{"compound": "MgSr₃O", "space_group": "No. 221", "method": "LDA+SOC", "computed E_gap [eV]": 0.00}
{"compound": "AuSbO₄", "space_group": "No. 82", "method": "HSE06", "CBM effective mass [m₀]": 0.50}
{"compound": "Bi₂Ca₂Sr₂S", "space_group": "No. 139", "system": "-1.5% uniaxial strain along [001]", "method": "PET-MAD-S 1.6 (machine-learned potential)", "E_strained − E_unstrained [meV/atom]": 2.091, "uniaxial stress (+ tensile, − compressive) [GPa]": -1.309}
{"compound": "RuB", "space_group": "No. 71", "method": "r2SCAN+SOC", "volume per atom [Å3/atom]": 10.3}
{"compound": "Sc3N2", "space_group": "P-3m1", "method": "LDA", "formation energy per atom [eV atom⁻¹]": -1.92}
{"compound": "WZ InP", "system": "-1.5% biaxial strain in the (10-10) plane", "experiment": "InP (P63mc): band gap = 1.42 eV (nanostructure, 300 K, photoluminescence)", "method": "evGW0@PBEsol", "computed E_gap [eV]": 1.34}
{"compound": "CdMg₂O₃", "space_group": "No. 47", "method": "r²SCAN", "volume per atom [Å3/atom]": 10.8}
{"compound": "In₂Zn", "space_group": "No. 140", "method": "PBEsol", "a [angstrom]": 6.889, "lattice parameter c [angstrom]": 5.464, "calculated density [g/cm3]": 7.558, "mean nearest-neighbour distance [angstrom]": 2.869}